First-principles data

compound & space group & system & measured & functional & remark & result \\
\hline
Co$_2$MnPdPt$_2$ & P4mm & - & - & r2SCAN+rVV10 & doubtful & volume 13.6 Å³/atom \\
Ag$_2$GeSe$_2$Te$_2$Zn & P1 & - & - & DFT-r2SCAN & - & density of states within about 0.4 eV of the Fermi level 0.360 states/eV per atom \\
HfZr4Zn5 & P4/mmm & - & - & vdW-DF & doubtful: it includes the strain energy of another functional's geometry & formation energy -0.23 eV/atom \\
Pd5Cu3 & I4mm & - & - & DFT-PBEsol & - & volume 13.4 Å³/atom \\
AgAlTe$_2$ & Amm2 & - & - & DFT-r2SCAN & - & density of states within about 0.4 eV of the Fermi level 0.148 states/eV per atom \\
LaMnIn5 & P4/mmm & - & - & WC & - & density of states within about 0.2 eV of the Fermi level 0.631 states/eV per atom; spin polarisation near the Fermi level -28.99 %; largest spin moment on one atom 2.965 μB \\
wolframite-type MgO$_4$W & P2/c & +1% biaxial strain parallel to (001) & unstrained MgO4W (wolframite, monoclinic, P2/c): band gap 4.06 eV & M06-SX & - & theoretical band gap 5.56 eV \\
GaIn$_3$N$_2$Sb$_2$ & Pm & - & - & DFT-PBEsol & - & volume 20.8 Å³/atom \\
HfSTe$_7$Zr$_3$ & P3m1 & +1.6% biaxial strain parallel to (0001), zero out-of-plane strain & - & optB88-vdW & - & density of states within about 0.4 eV of the Fermi level 0.311 states/eV per atom \\
Ge$_2$HgS$_4$Sn & Cmmm & - & - & DFT-PBEsol & - & density of states within about 0.2 eV of the Fermi level 0.170 states/eV per atom \\
N$_2$NbTi & P4/mmm & +1.6% biaxial strain parallel to (001) & - & DFT-r2SCAN & - & density of states within about 0.2 eV of the Fermi level 0.473 states/eV per atom; mean Fermi velocity 7.785 10⁵ m/s; mean in-plane stress, positive in tension 10.60 GPa \\
orthorhombic BCr$_2$ & - & +3.6% biaxial strain parallel to (001) & unstrained BCr2 (I4/mcm): volume 9.67 Å³/atom (diffraction) & DFT-r2SCAN & - & volume 9.7 Å³/atom \\
Y2NiPdGe & Imm2 & - & - & DFT-PBEsol & - & formation energy -0.78 eV/atom \\
Fe$_2$Ge$_3$La$_2$Si & Cm & - & - & DFT-HSE06 & - & density of states within about 0.4 eV of the Fermi level 0.361 states/eV per atom \\
PbTe$_4$Zn$_3$ & R3m & - & - & DFT-HSE06 & - & theoretical smallest direct gap 1.877 eV \\
monoclinic Ga$_2$S$_3$ & Cc & - & band gap 2.8 eV & DFT-r2SCAN & - & theoretical band gap 2.33 eV \\
NbS$_5$SeSn$_2$ & P3m1 & - & - & DFT-HSE06 & doubtful: it includes the strain energy of another functional's geometry & formation energy -0.57 eV/atom \\
Co$_2$CuO$_4$Pt & P2/c & external pressure of 4 GPa & - & MACE-MPA-0 (machine-learned potential) & - & volume 10.3 Å³/atom \\
Al$_8$Au & I4/mmm & -1.5% biaxial strain parallel to (100) & - & DFT-r2SCAN & - & volume 15.6 Å³/atom \\
CFN & Pmmn & at 1.5 GPa & - & HSE06+D3 & - & theoretical band gap 7.07 eV \\
AsBaMn$_2$P & I4mm & - & - & rMS-RPBEl & - & magnetic moment 0.72 μB/atom \\
GeO$_8$Ti$_2$Zr & Cm & external pressure of 10 GPa & - & rigid-ion Morse (force field) & - & volume 11.3 Å³/atom \\
Co$_5$CuTi$_6$ & Immm & - & - & DFT-PBEsol & - & magnetic moment 0.24 μB/atom \\
Rh & Fm-3m & - & volume 13.75 Å³/atom (diffraction) & DFT (LDA) & - & volume 13.2 Å³/atom \\